Calculations on an isolated sheet of GaInS2 (constrained to the InGaSe2 lattice) with PET-OMat-S (machine-learned potential) (remark: without LO-TO splitting) yield a highest phonon wavenumber at q = 0 (without LO–TO splitting) of 273 cm⁻¹.
With GGA-PBE, we obtain for MgO3Zn2 (#44) a volume of 12.3 A^3/atom.
With PET-OMat-S (machine-learned potential), we obtain for Mg2N2Sr (#164) a volume of 14.7 A^3/atom.
With GGA-PBE, we obtain for MgS2Sr (#166) (-1% [11-20] uniaxial strain) (remark: without LO-TO splitting) a highest phonon wavenumber at q = 0 (without LO–TO splitting) of 273 cm⁻¹.
Calculations on As5Ga4In (#160) with GFN1-xTB (tight binding) yield a volume of 24.3 A^3/atom.
With GGA-PBE, we obtain for GeS4SbY (#119) (constrained to the GeInSbS4 lattice) an average nearest-neighbor distance ⟨dNN⟩ of 2.693 Å and an average nearest-neighbor distance at the 6-coordinate Y site of 2.711 Å.
In experiments on unstrained LuN (cubic, Fm-3m), the density is 11.6 g/cm³ (298 K). With GGA-PBEsol, we obtain for lutetium nitride (#225) (ε_biax = +0.8% in the (001) plane) a mass density of 11.95 g cm⁻³, an average nearest-neighbor distance ⟨dNN⟩ of 2.342 Å, a d_min(N–first shell) of 2.342 Å, a longest N–X distance (X = first-shell neighbor) of 2.368 Å and a relative change in the (001) interplanar spacing of -0.323 %.
With PET-OMAD-S (machine-learned potential), we obtain for Cd4Se3Te (#156) (ε_biax = -2.4% in the (0001) plane) a volume of 28.8 A^3/atom.
Calculations on InS (P-6m2) (on the lattice of InSe) with PBE+D3(BJ) yield a reciprocal of the direction-averaged inverse hole effective mass of 0.234 m_0.
With r²SCAN, we obtain for FGaH2 (#123) a density of electronic states g(E) within roughly 0.2 eV on either side of the Fermi level of 0.052 states/eV per atom.
With r²SCAN, we obtain for Sr2RuTaO6 (P4/mmm) a net magnetic moment μ of 0.11 μ_B/atom.
Calculations on In2SSe (#6) (Pm ordering, 56% unlike pairs) with HSE06@PBE yield a theoretical E_gap of 1.19 eV.
Calculations on Hf4N5Ta (#139) with GGA-PBE yield a volume of 11.5 A^3/atom.
Calculations on HfO8Zr3 (#65) with GGA-PBEsol yield a theoretical E_gap of 3.35 eV.
In the lab, unstrained BiSbSe2Te (tetradymite solid solution, R-3m) shows a band gap of 0.3 eV (77 K, scanning tunneling spectroscopy). With revPBE+D3, we obtain for BiSbSe2Te (#160) ((0001) biaxial strain, ε∥ = +1.5%, ε⊥ = 0) a theoretical Eg (direct) of 0.401 eV.
With BLYP, we obtain for LaOF (F-43m) an energy per atom referenced to the R-3m structure of 52.13 meV atom⁻¹.
Calculations on Mo3Te8W (#187) with HSE06@PBE yield a theoretical E_gap of 1.09 eV.
Calculations on Cl2P2ScTa (#10) with PBE+D3(BJ) yield a density of electronic states g(E) within roughly 0.2 eV on either side of the Fermi level of 0.309 states/eV per atom.
With MACE-MPA-0 (machine-learned potential), we obtain for CdO7Zn6 (#44) (ε_biax = +1.6% in the (010) plane) a volume of 13.2 A^3/atom.
Calculations on CrO9W2 (#164) (constrained to the W2MoO9 lattice) with GGA-PBE yield a density of electronic states g(E) within roughly 0.4 eV on either side of the Fermi level of 0.447 states/eV per atom.
Experimentally, unstrained SrSe (Fm-3m) has a zone-centre TO phonon of 141 cm⁻¹. With GGA-PBEsol, we obtain for B1 strontium selenide ((001) biaxial strain, ε∥ = +3%, ε⊥ = 0) (remark: without LO-TO splitting) a highest phonon wavenumber at q = 0 (without LO–TO splitting) of 141 cm⁻¹.
Measurements on unstrained Ta2O5 (Amm2) find a band gap of 4.0 eV (powder, diffuse reflectance). Calculations on tantalum pentoxide (#55) (shear strain of +1.12% between the [010] and [100] directions) with HSE06@PBE yield a theoretical Eg (direct) of 4.824 eV.
With HSEsol, we obtain for beta-lithium arsenate a theoretical Eg (direct) of 6.096 eV.
Calculations on Co3Cu (#12) with GGA-PBEsol yield a density of electronic states g(E) within roughly 0.2 eV on either side of the Fermi level of 1.051 states/eV per atom, an average Fermi velocity of 2.735 10⁵ m/s, a spin polarization around the Fermi energy of -69.16 % and a largest atomic spin magnetic moment of 1.656 μ_B.
Calculations on CMoNNb (#156) (+0.5% [0001] uniaxial strain) with r²SCAN yield a density of electronic states g(E) within roughly 0.2 eV on either side of the Fermi level of 0.313 states/eV per atom and an average Fermi velocity of 3.571 10⁵ m/s.
With PBE+U, we obtain for CaCr4O12Zn3 (#204) a largest atomic spin magnetic moment of 2.270 μ_B.
With r²SCAN, we obtain for fluorite-type AuIn2 a lowest optical phonon frequency at Γ (imaginary shown as negative) of 116.2 cm⁻¹.
Calculations on CHfN2Nb2 (#156) (ε_biax = +2% in the (11-20) plane) with GGA-PBEsol yield a volume of 11.3 A^3/atom.
With r²SCAN+rVV10, we obtain for Se4TaW (#187) a density of electronic states g(E) within roughly 0.2 eV on either side of the Fermi level of 0.404 states/eV per atom.
With HSE06@PBE, we obtain for HZO (#115) (+1.6% [110] uniaxial strain) a theoretical Eg (direct) of 6.257 eV.
Calculations on Rh2Sn (#62) (-1% [010] uniaxial strain) with GGA-PBE yield a theoretical E_gap of 0.00 eV.
Calculations on PbSeSnTe (#11) with PET-OMAD-S (machine-learned potential) yield a volume of 29.8 A^3/atom.